Simulation summary

trigonal Pt2Si [P31m, No. 157] by r2SCAN meta-GGA -> density of states within about 0.4 eV of the Fermi level 0.177 states/eV per atom
trigonal Al2CNZr4 [P-3m1, No. 164], neutral zirconium vacancy (V_Zr) (next to 3 C), 32-atom cell, μ_i = μ_i(pure element) by DFT (PBE) (remark: doubtful: it includes the strain energy of another functional's geometry) -> formation energy 5.5 eV
rutile HfO2 (001) surface [P4_2/mnm, No. 136], 9.6 Å slab by MACE-MPA-0 (machine-learned potential) -> surface energy 1.8 J/m2
tetragonal CdSe4Y2 [I4_1/amd, No. 141], arsenic on the selenium site (As_Se), 1-in-16 replacement by DFT (PBEsol) (remark: doubtful) -> net spin moment of the cell 0.221 μB, largest spin moment on one atom 0.058 μB
HfTiN [Cmmm], (010) surface, 14.9 Å film by rev-vdW-DF2 -> density of states within about 0.2 eV of the Fermi level 0.755 states/eV per atom
cubic AlN (110) surface [F-43m, No. 216], 7.8 Å slab by HSE06 hybrid DFT -> ionization energy 6.3 eV; vs measured: AlN (P63mc): ionisation energy = 9.5 eV (air-exposed epitaxial film, unchanged after sputter and anneal, synchrotron ARUPS)
trigonal Al2As6Ga3In [P31m, No. 157] by DFT (PBEsol) -> highest zone-centre vibration of the computed cell 360.6 cm⁻¹, energy of mixing from InGaAs2 and AlGaAs2 in the P3m1 structure -4.886 meV/atom
orthorhombic GeO4Ti [Pnc2, No. 30], aluminum on the titanium site (Al_Ti), 1-in-4 replacement by RPBE -> net spin moment of the cell 0.999 μB, largest spin moment on one atom 0.128 μB
δ-NW [P-6m2, No. 187] by r2SCAN meta-GGA -> volume 10 Å³/atom; vs measured: volume = 10.23 Å³/atom (diffraction)
hexagonal BiCu [P6_3/mmc, No. 194], magnesium on the bismuth site (Mg_Bi), 1-in-16 replacement by DFT (PBE) (remark: doubtful: it includes the strain energy of another functional's geometry) -> substitution energy -0.4 eV
tetragonal As2LaO8Sc [I-4m2, No. 119] by DFT (PBE) -> transverse speed of sound in a polycrystal 2.913 km/s, elastic Debye temperature 406.0 K
monoclinic LaNbO8TaY [C2, No. 5] by HSE06@PBE -> calculated band gap 5.8 eV